Calculations on wurtzite LiBr in P63mc with HSE06 hybrid DFT yield a calculated least direct gap of 6.21 eV. In the lab, LiBr (Fm-3m) shows a band gap of 7.6 eV.

Calculations on Ni$_{14}$Mn$_3$Fe$_6$Si$_7$O$_{40}$ in Cm, #8 with HSE06 hybrid DFT yield a calculated least direct gap of 1.96 eV.

Calculations on CsLiFeCrV$_2$O$_9$ in P2$_1$/m, #11 with HSE06 hybrid DFT yield a calculated least direct gap of 2.84 eV.

With r²SCAN+U, we obtain for Fe$_3$ScO$_6$ in Cm, #8 a calculated least direct gap of 2.51 eV.

Calculations on P3O7 in Pnma with HSE06 hybrid DFT yield a calculated least direct gap of 6.67 eV.

Calculations on Ba$_3$LaCuAs$_4$ in Pc, #7 with r2SCAN meta-GGA yield a calculated least direct gap of 0.30 eV.

With r²SCAN+rVV10, we obtain for Hf$_2$CO$_2$ in C2/m, #12 a calculated least direct gap of 1.19 eV.

With HSE06 hybrid DFT, we obtain for Sr$_4$CuO$_5$ in Immm, #71 a calculated least direct gap of 3.55 eV and a density of 5.26 g/cm³.

Calculations on CaBe5P4 in P63mc with HSE06 hybrid DFT yield a calculated least direct gap of 1.77 eV.

Calculations on CsCl-type CsAu with r²SCANh yield a calculated least direct gap of 2.22 eV, a calculated band gap with spin-orbit coupling of 1.58 eV, a density of 6.94 g/cm³ and an energy above competing phases of -34 meV/atom. As measured, CsAu (Pm-3m) has an optical gap of 2.5 eV (strong excitonic absorption threshold, weaker absorption at lower energies, optical absorption) and a density of 7.065 g/cm³ (CsCl type).

Calculations on Pb$_3$Os$_2$O$_8$ in P2/m, #10 with HSE06 hybrid DFT yield a calculated least direct gap of 1.79 eV, a density of 8.70 g/cm³ and an energy above competing phases of 112 meV/atom.

Calculations on RbNbO$_3$ in Cc, #9 with HSE06 hybrid DFT yield a calculated least direct gap of 5.01 eV.